DFT results

[PBEsol] ZnTe (zinc telluride) (Pnma, #62): electron effective mass m* = 0.26 m_0; vs experiment: ZnTe (phase not stated): electron mass 0.122 m_e (3.5 K, cyclotron resonance)
[PET-OMat-S (machine-learned potential)] Sr2YTaO6 (P21/c), at 8 GPa: mean atomic volume = 13.7 Å3/atom; vs experiment: Sr2YTaO6 (P21/c) at ambient pressure: volume 14.04 Å³/atom (293 K, diffraction)
[PET-MAD-S 1.6 (machine-learned potential)] Mg4Cd2STe5 (P3m1, #156): B0 = 50 GPa
[PBEsol] TlPbI3 (thallium lead triiodide) (Cmcm, #63), biaxial ε∥ = +2.4%, (001) plane: computed electronic band gap = 1.90 eV; vs experiment: unstrained TlPbI3 (Cmcm): band gap 2.23 eV (powder, 295 K, diffuse reflectance)
[HSE06] Tl2O (dithallium oxide), sheet: computed electronic band gap = 1.47 eV
[EAM (force field)] Ag9Au (P4/m) (remark: without LO-TO splitting): highest-frequency Γ mode without LO–TO splitting = 172 1/cm
[HSE06] Cd2Be2SeTe3 (P3m1, #156): computed smallest valence-to-conduction band gap at the same k-point = 1.536 eV, hole effective mass mh* harmonically averaged over directions = 0.338 m_0
[r2SCAN] CoAu2Pd intermetallic (P4/mmm, #123) (remark: doubtful: it includes the strain energy of another functional's geometry): E_f = 0.05 eV/atom
[PET-OMat-S (machine-learned potential)] yttrium thallium carbide Y3TlC (Pm-3m, #221), cell parameters taken from Sc3TlC: longitudinal sound velocity vl (polycrystalline) = 5.938 km s⁻¹, polycrystalline transverse sound velocity = 3.406 km s⁻¹, θD^el = 422.8 K
[BEEF-vdW] CdS (cadmium monosulfide) (P42/mnm, #136): computed electronic band gap = 1.27 eV; vs experiment: CdS (P63mc): band gap 2.42 eV (bulk)
[PBEsol] CoNiGa2 intermetallic (Pm, #6): mean density of states in a window of roughly ±0.2 eV centred on EF = 0.502 states/eV per atom, mean Fermi speed = 4.117 10⁵ m/s
[r2SCAN] copper gold gallium selenide Cu2AuGaSe4 (I-42m, #121), biaxial ε∥ = +1%, (100) plane: strain energy per atom = 0.331 meV atom⁻¹, mean biaxial stress (tension positive) = 0.293 GPa
[MACE-MPA-0 (machine-learned potential)] BaTlO6I (P312, #149): B0 = 66 GPa
[HSE06] Zr5Si2C3 (R-3m, #166): mean atomic volume = 15.4 Å3/atom
[r2SCAN50] Cs2UO4 (caesium uranate) (Cmmm, #65): computed smallest valence-to-conduction band gap at the same k-point = 7.329 eV
[rev-vdW-DF2] Sn6P3Se4S2 (C2/m, #12): E_f = -0.27 eV/atom
[r2SCAN] molybdenum manganese selenide MoMn3Se4 (P-43m, #215) (remark: doubtful): mean atomic volume = 24.5 Å3/atom
[PBEsol] Zr8Ru3Pd (P4/mmm), on the lattice of Ti8Ru3Pd: B0 = 314 GPa
[r2SCAN+rVV10] Pt2CoAl2 intermetallic (I4/mmm, #139): mean atomic volume = 14.1 Å3/atom
[r2SCAN] ZnCN2 (zinc carbodiimide) (R-3m, #166): a = 3.240 Å, c-axis lattice parameter = 14.03 Å, mass density = 4.118 g/cm^3, mean nearest-neighbour distance = 1.465 Å
[PBEsol] Sn2Si5C6Ge (R3m): mean atomic volume = 13.0 Å3/atom
[PBEsol+U] lithium manganese chloride Li2MnCl4 (I-4, #82), ++− spin pattern: magnetic moment per atom = 0.24 μB per atom
[HSE06] alpha-beryllium monoxide, uniaxially strained by -3.6% along [1-100]: electron effective mass m* = 0.59 m_0
[TM] CTe2 (carbon ditelluride) (P42/mnm, #136): electron effective mass m* = 0.65 m_0